DFT results

Compound  Symmetry  System  Theory  Result  experimental value
Fe-Rh-Al compound FeRh2Al3  P4/mmm  -  r2SCAN  lattice constant a 2.930 Å; lattice constant c 8.807 Å; density 7.524 g/cm³; mean distance to the nearest neighbour 2.512 Å  -
BaCuZn2  Cmcm  +1.5% uniaxial strain along [100]  r2SCAN  lattice constant a 4.182 Å; lattice constant b 11.71 Å; lattice constant c 7.452 Å; density 6.035 g/cm³; mean distance to the nearest neighbour 2.667 Å; shortest distance from Zn to its first shell of neighbours 2.508 Å  -
1T-Nb2CS2  P-3m1  -  r2SCAN+D3(BJ)  lattice constant a 3.272 Å; lattice constant c 8.569 Å; density 5.476 g/cm³; mean distance to the nearest neighbour 2.334 Å; shortest distance from C to its first shell of neighbours 2.232 Å; longest distance from C to its first shell of neighbours 2.232 Å  a = 3.269, c = 8.547 Å (diffraction)
Hf3Ta3Si4  Amm2  +1% uniaxial strain along [100]  r2SCAN  lattice constant a 3.678 Å; lattice constant b 9.568 Å; lattice constant c 9.515 Å; density 11.81 g/cm³; mean distance to the nearest neighbour 2.551 Å; shortest distance from Ta to its first shell of neighbours 2.621 Å  -
cesium rubidium copper antimonide Cs4RbCuSb2  R-3m  +1% uniaxial strain along [1-100]  HSE06  lattice constant a 6.518 Å; lattice constant c 29.68 Å; density 4.253 g/cm³; mean distance to the nearest neighbour 3.367 Å; shortest distance from Sb to its first shell of neighbours 2.521 Å; longest distance from Sb to its first shell of neighbours 2.521 Å  -
WTeO6  P6/mmm  +2.4% biaxial strain in the (11-20) plane  r2SCAN  lattice constant a 7.436 Å; lattice constant c 7.747 Å; density 5.557 g/cm³; mean distance to the nearest neighbour 1.918 Å; shortest distance from O to its first shell of neighbours 1.880 Å; longest distance from O to its first shell of neighbours 1.949 Å  -
CClP  I4mm  at 1.5 GPa  HSE06+D3  lattice constant a 4.989 Å; lattice constant c 6.585 Å; density 1.589 g/cm³; mean distance to the nearest neighbour 1.560 Å; mean distance from the P site to its first shell of neighbours 1.533 Å  -
tin selenide SnSe  I4/m  at 3 GPa  HSE06  lattice constant a 11.13 Å; lattice constant c 3.821 Å; density 5.545 g/cm³; mean distance to the nearest neighbour 2.678 Å; shortest distance from Sn to its first shell of neighbours 2.678 Å; longest distance from Sn to its first shell of neighbours 3.085 Å  SnSe (orthorhombic, Pnma) at ambient pressure: density 6.179 g/cm³ (300 K)
yttrium copper germanide Y2CuGe6  Amm2  +1% uniaxial strain along [010]  r2SCAN  lattice constant a 4.081 Å; lattice constant b 4.044 Å; lattice constant c 21.29 Å; density 6.401 g/cm³; mean distance to the nearest neighbour 2.548 Å; shortest distance from Ge to its first shell of neighbours 2.313 Å  Y2CuGe6 (Amm2): a = 4.107, b = 3.995, c = 20.937 Å (polycrystal, powder X-ray diffraction, on the paper's own axes)
Mn-Fe-Co-Pt compound MnFe3Co3Pt  Pmm2  +2.4% biaxial strain in the (010) plane  r2SCAN  lattice constant a 2.925 Å; lattice constant b 4.098 Å; lattice constant c 8.456 Å; density 9.736 g/cm³; mean distance to the nearest neighbour 2.493 Å; shortest distance from Co to its first shell of neighbours 2.418 Å  -
C20H10N2  P-1  at 3 GPa  r2SCAN+D3(BJ)  lattice constant a 3.542 Å; lattice constant b 12.07 Å; lattice constant c 13.01 Å; density 1.669 g/cm³; mean distance to the nearest neighbour 1.169 Å; shortest distance from H to its first shell of neighbours 1.077 Å  C20H10N2 (P-1): a = 3.79, b = 12.861, c = 13.503 Å (100 K, X-ray diffraction, on the paper's own axes)
Ge2Si3C7  Amm2  -  r2SCAN+rVV10  lattice constant a 6.723 Å; lattice constant b 2.923 Å; lattice constant c 16.49 Å; density 3.214 g/cm³; mean distance to the nearest neighbour 1.621 Å; shortest distance from Ge to its first shell of neighbours 1.782 Å  -